Computed values

Crystal	Space group	Case	measured	Theory	Remark	Result
FeGaZn3O6	R3m	-	-	PET-OMat-S (machine-learned potential)	-	bulk modulus 147 GPa
MnS6F2	C2/m	-2.4% biaxial strain in the (010) plane	-	r²SCAN+SOC	-	largest spin moment on one atom 4.538 μB; largest orbital moment on one atom, in size 0.000 μB
AlAg2NaF6	Fm-3m	-	-	PBEsol+D3(BJ)	doubtful: it includes the strain energy of another functional's geometry	formation energy -2.35 eV per atom
YbOCl	R-3m	-	-	r²SCAN+D3(BJ)	-	electron effective mass 1.27 electron masses
KHg4Bi3	P4/mmm	-4.5% biaxial strain in the (001) plane, other dimensions held	-	HSE	doubtful	density of states within about 0.2 eV of the Fermi level 0.291 states/eV per atom
AuLiF2	R-3m	-	-	mBEEF	-	formation energy -1.98 eV per atom
HgTe	P63/mmc	-	-	GGA-PBEsol	-	density of states within about 0.2 eV of the Fermi level 0.541 states/eV per atom
Ir2Ag3Ti3	R-3m	-	-	DFT-LDA	-	density of states within about 0.2 eV of the Fermi level 1.013 states/eV per atom
alpha-SrSiO3	C2/c	-1.5% biaxial strain in the (010) plane	-	r²SCAN	-	calculated band gap 5.35 eV
Hg2Tl4SeS	P2/m	-	-	r²SCAN	-	shear modulus (Hill average) 5.89 GPa; Young's modulus (Hill average) 15.49 GPa; Poisson's ratio (Hill average) 0.316; longitudinal speed of sound in a polycrystal 1.594 km/s; transverse speed of sound in a polycrystal 0.828 km/s; elastic Debye temperature 86.76 K
Hf2TeSeH2Br2	Pm	-	-	rev-vdW-DF2	-	volume 19.8 Å³ per atom
VWHf2C4	R-3m	-	-	MACE-MPA-0 (machine-learned potential)	-	elastic constant C44 220.7 GPa; Poisson's ratio (Hill average) 0.257; longitudinal speed of sound in a polycrystal 6.808 km/s; transverse speed of sound in a polycrystal 3.895 km/s; elastic Debye temperature 579.8 K
L10 FePt	P4/mmm	-	net moment 1.7 μB/atom	DFT-LDA	-	magnetic moment 1.63 μB per atom
CdZr2C	P63/mmc	-	-	BEEF-vdW	-	formation energy -0.57 eV per atom
TiTa2Si2C5	P3m1	P3m1 order with 10% unlike pairs	-	r²SCAN	-	density 7.023 g/cm³; mean distance to the nearest neighbour 1.972 Å; lattice constant a 3.234 Å; lattice constant c 27.45 Å
HfPbSiO5	C2/c	-	-	TASK	-	hole mass (harmonic mean over directions) 1.293 m_e
Pd6InTe	P4/mmm	+2% uniaxial strain along [110], other dimensions held	-	optB86b-vdW	-	density of states within about 0.2 eV of the Fermi level 0.537 states/eV per atom
Ga2In2P3Sb	Cm	+3% biaxial strain in the (010) plane	-	GFN1-xTB (tight binding)	-	volume 26.2 Å³ per atom
As4GeS8	F-43m	at 3 GPa	-	HSE	-	calculated smallest direct gap 2.140 eV; median energy of the optical transitions 4.638 eV
Cu2RuO5	I4mm	-2.4% biaxial strain in the (001) plane	-	DFT-LDA	-	density of states within about 0.2 eV of the Fermi level 0.216 states/eV per atom
NiPd2CoFe4	P4/mmm	-	-	OFR2	-	density of states within about 0.2 eV of the Fermi level 0.814 states/eV per atom; spin polarisation near the Fermi level -63.26 %; largest spin moment on one atom 2.785 μB
Sn8AgNi	C222	-	-	GGA-PBEsol	-	formation energy -0.10 eV per atom
ordered Ta0.5Nb0.5N	Cm	at 6 GPa	-	r²SCAN	-	lattice constant a 13.21 Å; lattice constant b 3.130 Å; lattice constant c 5.405 Å; density 9.825 g/cm³; mean distance to the nearest neighbour 1.960 Å; shortest distance from N to its first shell of neighbours 1.951 Å
Sc2InSe	R-3m	+3% uniaxial strain along [11-20]	-	r²SCAN	-	lattice constant a 3.703 Å; lattice constant c 22.56 Å; density 5.184 g/cm³; mean distance to the nearest neighbour 2.776 Å; shortest distance from In to its first shell of neighbours 3.026 Å; longest distance from In to its first shell of neighbours 3.032 Å
MnCuO2	P-1	-2% uniaxial strain along [100]	-	r²SCAN	-	electron effective mass 1.03 electron masses
Ga2LaAg3O6	C2/m	+1% uniaxial strain along [100]	-	HSE	-	lattice constant a 5.635 Å; lattice constant b 9.649 Å; lattice constant c 6.490 Å; density 6.847 g/cm³; mean distance to the nearest neighbour 2.069 Å; shortest distance from Ag to its first shell of neighbours 2.075 Å
LaTiCu2Ni2	P-3m1	-	-	PET-OMat-S (machine-learned potential)	-	lowest optical phonon at the zone centre (negative if imaginary) 57.83 cm⁻¹
Ag5ZrLu4	P4/mmm	+1.8% shear strain between [001] and [110]	-	HSE	-	calculated band gap 0.00 eV
Bi2Si3O9	P63/m	-1.5% biaxial strain in the (10-10) plane	-	SevenNet-l3i5 (machine-learned potential)	-	volume 14.1 Å³ per atom
Ga6NiLi	P4/mmm	-	-	r²SCAN	-	lowest optical phonon at the zone centre (negative if imaginary) 54.79 cm⁻¹
Al4SiO8	C2/m	-1.2% biaxial strain in the (001) plane	unstrained Al4SiO8 (mullite): density 3.08 g/cm³ (white fused mullite, 77.7% Al2O3)	HSE	-	lattice constant a 11.64 Å; lattice constant b 2.816 Å; lattice constant c 9.043 Å; density 3.616 g/cm³; mean distance to the nearest neighbour 1.756 Å; shortest distance from Si to its first shell of neighbours 1.726 Å
CF4 phase II	-	-	volume 13.32 Å³/atom (diffraction)	r²SCAN+D3(BJ)	doubtful: two programs disagree under rev-vdW-DF2	volume 11.9 Å³ per atom